DFT results

## Al2TeS (space group C2/m, no. 12)
rVV10 results
m_e*: 0.38 mₑ

## ScGaN2 (space group Amm2, no. 38)
GGA-PBEsol results
remark: without LO-TO splitting
maximum zone-center phonon frequency (no LO-TO splitting): 673 cm-1

## CsRbTeF4Br2 (space group I-4m2, no. 119)
TASK results
remark: doubtful
harmonic mean of the directional hole effective masses: 1.098 mₑ

## AgCuSc2S4 (space group I-42m, no. 121)
HISS results
calculated direct gap E_g,dir: 2.944 eV
harmonic mean of the directional hole effective masses: 1.315 mₑ

## BeZnSn2As4 (space group I-42m, no. 121)
GGA-PBEsol results
Hill shear modulus: 37.16 GPa
Hill-averaged Young's modulus: 93.56 GPa
elastic stiffness constant C11: 100.9 GPa
elastic stiffness constant C12: 46.83 GPa
elastic stiffness constant C13: 48.16 GPa
elastic stiffness constant C33: 94.59 GPa

## NaGaGeS4 (space group I-4, no. 82)
SCAN results
harmonic mean of the directional hole effective masses: 0.899 mₑ

## Zr4PdAu (space group Cmmm, no. 65)
GGA-PBEsol results
mean atomic volume: 20.0 Å3/atom

## ilmenite-type LiNbO3 (space group R-3)
SevenNet-l3i5 (machine-learned potential) results
total energy with respect to the P4mm structure: -41.46 meV per atom

## RhAsTe (space group Pmn21, no. 31)
GGA-PBEsol results
mean atomic volume: 20.1 Å3/atom

## Ta2Nb2GeSi (space group P4mm, no. 99)
LAK results
density of states within about 0.2 eV of the Fermi energy: 0.465 states/eV per atom

## La2Al2Se3S (space group Pm)
PET-OMat-S (machine-learned potential) results
mean atomic volume: 23.8 Å3/atom

## NaLi2N (space group I-4m2, no. 119)
MACE-MPA-0 (machine-learned potential) results
lowest ω_opt(Γ) (< 0 if imaginary): 151.4 cm-1

## Cd2Mg3SSe4 (space group R3m, no. 160)
MACE-MPA-0 (machine-learned potential) results
elastic stiffness constant C44: 14.21 GPa
Poisson's ratio (Hill): 0.340
longitudinal wave speed c_L in a polycrystal: 4.163 km/s
transverse elastic wave velocity in the polycrystal: 2.048 km/s
Debye temperature from elastic constants: 226.6 K

## KLiO (space group F-43m, no. 216)
GGA-PBEsol results
m_e*: 0.45 mₑ

## PbReF6 (space group R-3, no. 148)
GGA-PBEsol results
a: 5.725 Å
cell parameter along the c axis: 15.38 Å
D_calc: 5.790 g/cc
average nearest-neighbor distance ⟨d_NN⟩: 2.019 Å

## PtPdCo3Ni (space group R3m, no. 160)
r²SCAN results
net magnetization: 1.20 μ_B/atom

## Zn2SeTe (space group P-4m2, no. 115), under uniaxial strain of +1.5% in the [001] direction, other dimensions fixed
HSE06 results
calculated band-gap energy: 1.89 eV
experimental value: unstrained ZnSe0.5Te0.5 (alloy, F-43m): band gap 2.12 eV

## ZnS (space group R3m, no. 160), biaxial ε_∥ = +1.5%, (0001) plane
HSE06 results
remark: without LO-TO splitting
maximum zone-center phonon frequency (no LO-TO splitting): 334 cm-1
experimental value: unstrained ZnS (F-43m): highest zone-centre phonon 277 cm⁻¹ (Raman scattering at room temperature)

## L12 Pt3Pb (space group Pm-3m)
SCAN results
calculated band-gap energy: 0.00 eV

## LuVO4 (space group P2/c, no. 13)
RS-DDH results
calculated direct gap E_g,dir: 3.717 eV
experimental value: LuVO4 (I41/amd): band gap 3.8 eV (single crystal)

## CsRbSe (space group P42/mmc)
revM11 results
calculated direct gap E_g,dir: 5.931 eV

## Sc5Ga3N8 (space group P4mm, no. 99)
r²SCAN results
formation energy from the elements: -1.39 eV per atom

## ScGa2AlN4 (space group Amm2, no. 38), under uniaxial strain of +1.5% in the [100] direction
r²SCAN results
mean atomic volume: 12.0 Å3/atom

## BaMn2Sn2 (space group I4/mmm, no. 139)
r²SCAN results
mean atomic volume: 26.6 Å3/atom

## L21 NbCo2Al
MACE-MPA-0 (machine-learned potential) results
remark: without LO-TO splitting
maximum zone-center phonon frequency (no LO-TO splitting): 322 cm-1

## chalcopyrite ZnSiP2
r²SCAN results
calculated band-gap energy: 1.57 eV
experimental value: band gap 2.07 eV (experimental pseudodirect gap quoted from Landolt-Börnstein)

## CuIn2 (space group Fm-3m, no. 225)
r²SCAN results
bulk modulus B: 67 GPa

## AgIn3Sb2Te2 (space group P-4m2, no. 115)
PET-OMAD-S+D3(BJ) (machine-learned potential) results
mean atomic volume: 32.6 Å3/atom

## Nb3V2Cr (space group Cmmm, no. 65), biaxial ε_∥ = +2.4%, (001) plane
HSE06 results
density of states within about 0.2 eV of the Fermi energy: 0.855 states/eV per atom
elastic strain energy: 14.42 meV per atom
average in-plane stress (tensile positive): 6.558 GPa

## InYAuAg (space group F-43m, no. 216)
HSEsol results
density of states within about 0.2 eV of the Fermi energy: 0.284 states/eV per atom

## InAlBP3 (space group Cm, no. 8)
PET-OMAD-S (machine-learned potential) results
remark: without LO-TO splitting
maximum zone-center phonon frequency (no LO-TO splitting): 685 cm-1

## Sn3Si4C3 (space group R3m, no. 160), biaxial ε_∥ = +2%, (0001) plane
r²SCAN results
remark: doubtful
density of states within about 0.2 eV of the Fermi energy: 0.109 states/eV per atom
elastic strain energy: 7.780 meV per atom